Simulation summary

## Hg$_{2}$SCN (space group Cm)
DFT-HSE06 results
calculated lowest direct bandgap: 1.80 eV

## KCu$_{3}$S$_{2}$ (space group P-3m1)
DFT-HSE06 results
calculated lowest direct bandgap: 2.83 eV
theoretical density: 3.26 g/cm^3
energy relative to competing phases: -57 meV per atom
measured: KCu3S2 (CsAg3S2 type, C2/m): density = 4.46 g/cm³ (X-ray density, X-ray diffraction); KCu3S2 (C2/m): band gap = 1.46 eV (powder, UV-vis absorption)

## Te$_{2}$O$_{3}$F$_{2}$ (space group P-1)
r2SCAN+D4 results
calculated lowest direct bandgap: 4.00 eV

## BaSrIn$_{4}$P$_{4}$ (space group P-3m1)
DFT-HSE06 results
calculated lowest direct bandgap: 0.81 eV

## HfSe2 (space group R-3m)
DFT-HSE06 results
calculated lowest direct bandgap: 2.25 eV
measured: HfSe2 (1T, P-3m1): smallest direct gap = 2.02 eV (reflectivity)

## Na$_{5}$BiMo$_{4}$O$_{16}$ (space group I4$_{1}$/a)
DFT-HSE06 results
calculated lowest direct bandgap: 4.70 eV

## pyrochlore La$_{2}$Ti$_{2}$O$_{7}$
DFT-HSE06 results
calculated lowest direct bandgap: 4.43 eV
measured: La2Ti2O7 (monoclinic perovskite, P21): band gap = 3.8 eV

## NaSrYWO$_{6}$ (space group F-43m)
DFT-HSE06 results
calculated lowest direct bandgap: 3.98 eV

## Na$_{3}$SbSeS$_{3}$ (space group R3m)
DFT-PBEsol results
calculated lowest direct bandgap: 1.58 eV

## Ba$_{2}$MoO$_{5}$ (space group P4mm)
DFT-HSE06 results
calculated lowest direct bandgap: 3.99 eV

## BaHgS2 (space group Pmc21)
DFT-HSE06 results
calculated lowest direct bandgap: 2.05 eV
bandgap calculated with spin–orbit coupling (SOC): 1.95 eV

## PON (space group Cc)
DFT-HSE06 results
calculated lowest direct bandgap: 7.28 eV

## Zr$_{2}$SnO$_{5}$ (space group P2$_{1}$/c)
DFT-HSE06 results
calculated lowest direct bandgap: 3.33 eV

## Cs$_{3}$PdH$_{4}$F (space group P4/mmm)
DFT-HSE06 results
calculated lowest direct bandgap: 3.21 eV

## Ba$_{4}$Pb$_{3}$O$_{10}$ (space group Cmce)
DFT-HSE06 results
calculated lowest direct bandgap: 1.01 eV
bandgap calculated with spin–orbit coupling (SOC): 0.99 eV

## BiGeSBr3 (space group P3m1)
DFT-HSE06 results
calculated lowest direct bandgap: 2.40 eV

## AlBrCl4 (space group C2/c)
DFT-HSE06 results
calculated lowest direct bandgap: 3.21 eV

## SnClF (space group Aem2)
DFT-HSE06 results
calculated lowest direct bandgap: 4.55 eV

## Ba$_{2}$AsCl (space group P6$_{3}$/mmc)
r2SCAN+rVV10 results
calculated lowest direct bandgap: 1.45 eV

## CrSiSe$_{3}$ (space group R-3)
DFT-HSE06 results
calculated lowest direct bandgap: 2.37 eV

## SrMg$_{2}$RuH$_{8}$ (space group P-3m1)
DFT-HSE06 results
calculated lowest direct bandgap: 4.30 eV

## ZrCl$_{2}$ (space group P6$_{3}$/mmc)
HSE06+D3 results
calculated lowest direct bandgap: 2.05 eV
theoretical density: 4.41 g/cm^3

## InBr (space group Cmcm)
r2SCAN+rVV10 results
calculated lowest direct bandgap: 1.42 eV
measured: smallest direct gap = 2.33 eV (2 K, polarised reflection)

## Lu3In3SiF22 (space group R-3)
DFT-HSE06 results
calculated lowest direct bandgap: 7.60 eV

## LiPbSCl (space group P4/mmm)
DFT-HSE06 results
calculated lowest direct bandgap: 1.17 eV

## LaIn2I5 (space group P21/m)
r2SCAN+rVV10 results
calculated lowest direct bandgap: 0.97 eV

## Cs$_{2}$W$_{2}$O$_{7}$ (space group P-3m1)
DFT-r2SCAN results
calculated lowest direct bandgap: 5.18 eV

## LiBrO3·H2O (space group Cm)
rev-vdW-DF2 results
calculated lowest direct bandgap: 4.03 eV

## Zn2GeSe4 (space group I-42m)
DFT-HSE06 results
calculated lowest direct bandgap: 2.33 eV

## Cs$_{2}$ScGaCl$_{6}$ (space group Fm-3m)
DFT-HSE06 results
calculated lowest direct bandgap: 3.82 eV

## LiY$_{3}$SiS$_{7}$ (space group P6$_{3}$)
DFT-HSE06 results
calculated lowest direct bandgap: 3.23 eV

## Li$_{6}$Mg$_{3}$N$_{4}$ (space group P3m1)
DFT-HSE06 results
calculated lowest direct bandgap: 2.10 eV